- CuPt₃ (#65): r²SCAN atomic volume 14.5 A^3/atom
- Ca2P2Se6 (R-3): r2SCAN+rVV10 atomic volume 26.8 A^3/atom; vs observed: Ca2P2Se6 (P21/c): volume = 24.90 Å³/atom (diffraction)
- SiTeS (P21/c): GGA-PBEsol atomic volume 28.9 A^3/atom
- ZrPbO₄ (#13): GGA-PBEsol atomic volume 13.1 A^3/atom
- YMgTl (P63/mmc): r²SCAN atomic volume 25.2 A^3/atom; vs observed: YMgTl (P-62m): volume = 24.92 Å³/atom (diffraction)
- As2Te3 (P21/c): r2SCAN+rVV10 atomic volume 30.8 A^3/atom; vs observed: As2Te3 (C2/m): volume = 28.35 Å³/atom (300 K, diffraction)
- Ag6(TeO6)(O2) (P-1): r2SCANh atomic volume 15.1 A^3/atom
- ZnNi₄La₂Ge₃ (#99): r²SCAN atomic volume 17.4 A^3/atom
- GeSiSe₃ (#12): r2SCAN+D4 atomic volume 25.5 A^3/atom
- BeCd₄Te₅ (#44): r2SCAN+rVV10 atomic volume 31.9 A^3/atom
- AlSrSiN₃ (#4): r²SCAN atomic volume 12.2 A^3/atom
- SiAsSe (#52): HSE06+D3 atomic volume 23.0 A^3/atom
- rock-salt GaN (Fm-3m): HSE atomic volume 9.3 A^3/atom; vs observed: GaN (P63mc): volume = 11.52 Å³/atom (diffraction)
- Cu₄SrSi (#65): r²SCAN atomic volume 15.7 A^3/atom
- Ni₃Cd₂O₈ (#12): r2SCAN+U atomic volume 10.8 A^3/atom
- MgSc₃C₄ (#71): r²SCAN atomic volume 12.1 A^3/atom
- Fe2P2O7 (P21/c): r2SCAN+U atomic volume 11.1 A^3/atom; vs observed: volume = 10.37 Å³/atom (296 K, diffraction)
- Y₃Sr₂Te₆ (#12): r2SCAN+rVV10 atomic volume 34.7 A^3/atom
- Be2TeSe (I-42d): r²SCAN atomic volume 19.8 A^3/atom
- Sr2CoNiGe2N (Cm): r²SCAN atomic volume 18.8 A^3/atom
- GeSeS (P21/c): HSE atomic volume 30.0 A^3/atom
- LaMnPN (P4/nmm): r²SCAN atomic volume 15.0 A^3/atom
- Pt₈Co (#139): r²SCAN atomic volume 14.9 A^3/atom
- Tl₄SiS₄ (#9): HSE atomic volume 30.0 A^3/atom
- Nb₃TaLi₄O₁₂ (#146): HSE atomic volume 10.5 A^3/atom
- SnMnF₆ (#148): r²SCAN atomic volume 14.5 A^3/atom; vs observed: volume = 14.93 Å³/atom (diffraction)
- Zn₂CaN₂ (#164): r²SCAN atomic volume 12.2 A^3/atom
- CaSiO₃-walstromite: r2SCAN+rVV10 atomic volume 12.3 A^3/atom; vs observed: volume = 13.36 Å³/atom (diffraction)
- SrAu2O4 (I41/a): r2SCAN0 atomic volume 13.8 A^3/atom; vs observed: volume = 13.88 Å³/atom (diffraction)
- Ho₃NTe₃ (#14): HSE atomic volume 27.8 A^3/atom
- ZnCd₂S₃ (#9): r2SCAN+rVV10 atomic volume 22.9 A^3/atom
- BaLaBi (I4/mmm): r2SCAN+rVV10 atomic volume 39.5 A^3/atom